| Formula | Space group | System | observed | Theory | Remark | Result |
|---|---|---|---|---|---|---|
| YW2B6 | P6/mmm | - | - | r²SCAN+rVV10 | - | average DOS within approximately ±0.2 eV of the Fermi level 0.420 states/eV per atom |
| xenotime-type gadolinium arsenate | - | - | highest zone-centre phonon = 887 cm⁻¹ (polarised Raman) | HSE06 | without LO-TO splitting | highest Γ-point phonon frequency 894 cm-1 |
| tetragonal Cs5AuO2Se | #123 | - | - | LDA | - | C33 62.14 GPa; C44 5.45 GPa; Poisson's ratio (Hill) 0.346; polycrystalline P-wave velocity 2.699 km/s; transverse elastic wave velocity in the polycrystal 1.310 km/s; Debye temperature from elastic constants 135.1 K |
| monoclinic GaAlTe2Se | #9 | - | - | HSE06 | - | V/N 30.6 Å^3/atom |
| rhombohedral CaPdAgZn | #160 | - | - | r²SCAN | - | V/N 20.7 Å^3/atom |
| rhombohedral MgRh5 | #155 | +1.2% (0001) biaxial strain | - | PBEsol | - | average DOS within approximately ±0.2 eV of the Fermi level 1.446 states/eV per atom; strain energy 5.051 meV/atom; mean biaxial stress (tension positive) 4.607 GPa |
| tetragonal YTi2Ge2 | #139 | - | - | r²SCAN | without LO-TO splitting | highest Γ-point phonon frequency 301 cm-1 |
| orthorhombic TaTi2MoCo2 | #42 | - | - | PBEsol | - | electrical resistivity at 300 K 86.5 uOhm cm |
| trigonal Rb2LiAlF6 | #164 | -3% (11-20) biaxial strain | - | HSE06 | - | unit-cell edge length a 5.846 angstrom; unit-cell edge length c 4.805 angstrom; crystallographic density Dx 3.643 g/cc; average nearest-neighbor distance 2.045 angstrom; shortest Rb–neighbor distance in the first coordination shell 2.928 angstrom; longest Rb bond length in the first coordination shell 3.680 angstrom |
| monoclinic TaNbMoSi6 | #3 | - | - | r²SCAN | - | crystallographic density Dx 7.047 g/cc; average nearest-neighbor distance 2.549 angstrom; unit-cell edge length a 4.709 angstrom; unit-cell parameter b 6.529 angstrom; unit-cell edge length c 4.749 angstrom; β angle of the conventional unit cell 119.7 deg |
| cubic Zr3NbN4 | #221 | - | - | r²SCAN | - | V/N 11.7 Å^3/atom |
| SrCaRu2Ge2 | P4mm | - | - | PET-OMAD-S (machine-learned potential) | - | incompressibility 53 GPa |